First-principles data

ordered Si0.5Sn0.5 in P63mc, No. 186 by r2SCAN -> longitudinal speed of sound in a polycrystal 5.169 km/s, transverse speed of sound in a polycrystal 3.073 km/s, elastic Debye temperature 337.0 K
WC-type molybdenum phosphide, -1.2% (0001) biaxial strain by SevenNet-l3i5 (machine-learned potential) -> lowest optical phonon at the zone centre (negative if imaginary) 338.1 cm⁻¹
NbReMo2S8 in P-6m2, No. 187 by TPSS -> density of states within about 0.4 eV of the Fermi level 0.402 states/eV per atom
YNbO4 (yttrium niobate) in P-4m2, No. 115 by r2SCAN -> theoretical band gap 2.08 eV; vs expt.: YNbO4 (C2/c): optical gap = 4.4 eV (at an unstated temperature, from Tauc plots of transmittance, on a single crystal)
Sc2Mn2N3Cl3 in P-6m2, No. 187 by RPBE -> density of states within about 0.2 eV of the Fermi level 0.168 states/eV per atom, spin polarisation near the Fermi level 65.42 %, largest spin moment on one atom 3.997 μB
Mn2CoAu in P4/mmm, No. 123, shear strain of +5.4% between the [110] and [001] directions by PBE (remark: not the ground state) -> magnetic moment 2.22 μB per atom
ZrNbN2 in P4/mmm, No. 123, +0.5% (001) biaxial strain by PBEsol -> theoretical band gap 0.00 eV
Ca3TiCAs2 in P-6m2, No. 187, under an applied pressure of 1 GPa by PBE (remark: not the ground state) -> density of states within about 0.2 eV of the Fermi level 0.560 states/eV per atom, spin polarisation near the Fermi level 9.24 %, largest spin moment on one atom 0.557 μB
As3N5 in Imm2, No. 44, biaxially strained by +2.4% in the (100) plane, cell otherwise fixed by PBEsol+D3(BJ) (remark: doubtful) -> hole mass (harmonic mean over directions) 1.424 m_e
zincblende cobalt mononitride, uniaxial strain ∥ [111]: -1.2% by PET-OMAD-S (machine-learned potential) (remark: without LO-TO splitting) -> highest zone-center phonon 629 cm⁻¹
Bi2SeS2, freestanding sheet by PBE -> ionization energy 5.10 eV
ZrTi3O8 in C222, +1% uniaxial strain along [010] by r²SCANh -> theoretical smallest direct gap 3.502 eV